Calculated properties

formula & symmetry & lab value & functional & result \\
\hline
AlSbO3 & R-3, #148 & - & r2SCAN+rVV10 & lowest optical vibration at Γ 149 cm⁻¹; highest vibration at Γ, with the longitudinal shift 823 cm⁻¹ \\
α-iron(III) fluoride & - & - & r2SCAN+U & lowest optical vibration at Γ 110 cm⁻¹; highest vibration at Γ, without the longitudinal shift 634 cm⁻¹ \\
Sn2ClF7 & P4mm, #99 & - & r2SCAN+rVV10 & lowest optical vibration at Γ 50 cm⁻¹; highest vibration at Γ, with the longitudinal shift 734 cm⁻¹ \\
Pt3BrCl5 & Cm & - & r2SCAN+rVV10 & lowest optical vibration at Γ 23 cm⁻¹; highest vibration at Γ, without the longitudinal shift 347 cm⁻¹ \\
As2TeSe2 & Cmc21, #36 & - & r2SCAN+rVV10 & lowest optical vibration at Γ 39 cm⁻¹; highest vibration at Γ, with the longitudinal shift 269 cm⁻¹ \\
K2Sc2GeSe5 & R3m, #160 & - & r2SCAN+rVV10 & lowest optical vibration at Γ 40 cm⁻¹; highest vibration at Γ, with the longitudinal shift 301 cm⁻¹ \\
AsSeI & P3m1, #156 & - & r2SCAN+rVV10 & lowest optical vibration at Γ 72 cm⁻¹; highest vibration at Γ, with the longitudinal shift 242 cm⁻¹ \\
CsPt2O3 & P-3m1, #164 & - & r2SCAN+rVV10 & lowest optical vibration at Γ 38 cm⁻¹; highest vibration at Γ, with the longitudinal shift 611 cm⁻¹ \\
Si3H3OBr7·H2O & P1, #1 & - & r2SCAN+D4 & lowest optical vibration at Γ 18 cm⁻¹; highest vibration at Γ, with the longitudinal shift 3788 cm⁻¹ \\
molybdenum(III) oxide & R-3c, #167 & - & r2SCAN+U & lowest optical vibration at Γ 180 cm⁻¹; highest vibration at Γ, without the longitudinal shift 650 cm⁻¹ \\
silver bromide & P42/mmc, #131 & AgBr (Fm-3m): highest zone-centre phonon = 79 cm⁻¹ (290 K, far-infrared reflection) & HSE06 & lowest optical vibration at Γ -19 cm⁻¹; highest vibration at Γ, without the longitudinal shift 152 cm⁻¹ \\
manganese fluorosilicate & P312, #149 & - & r2SCAN+U & lowest optical vibration at Γ 111 cm⁻¹; highest vibration at Γ, without the longitudinal shift 711 cm⁻¹ \\
ScWC2 & P63/mmc, #194 & - & r²SCAN & lowest optical vibration at Γ 75 cm⁻¹; highest vibration at Γ, without the longitudinal shift 716 cm⁻¹ \\
NaIn5Se5S3 & R3m, #160 & - & r2SCAN+rVV10 & lowest optical vibration at Γ 35 cm⁻¹; highest vibration at Γ, without the longitudinal shift 341 cm⁻¹ \\
calcite-type chromium borate & - & - & r2SCAN+U & lowest optical vibration at Γ 274 cm⁻¹; highest vibration at Γ, without the longitudinal shift 1263 cm⁻¹ \\
cubic Rb2KFeF6 & - & - & r2SCAN+U & lowest optical vibration at Γ -56 cm⁻¹; highest vibration at Γ, without the longitudinal shift 539 cm⁻¹ \\
HgBr & I4/mmm & - & r2SCAN+rVV10 & lowest optical vibration at Γ 37 cm⁻¹; highest vibration at Γ, with the longitudinal shift 209 cm⁻¹ \\
Pb(BF4)2 & P-3m1, #164 & - & r2SCAN+rVV10 & lowest optical vibration at Γ -8 cm⁻¹; highest vibration at Γ, with the longitudinal shift 1196 cm⁻¹ \\
As2SeS2 & Cmc21, #36 & - & r2SCAN+rVV10 & lowest optical vibration at Γ 42 cm⁻¹; highest vibration at Γ, with the longitudinal shift 381 cm⁻¹ \\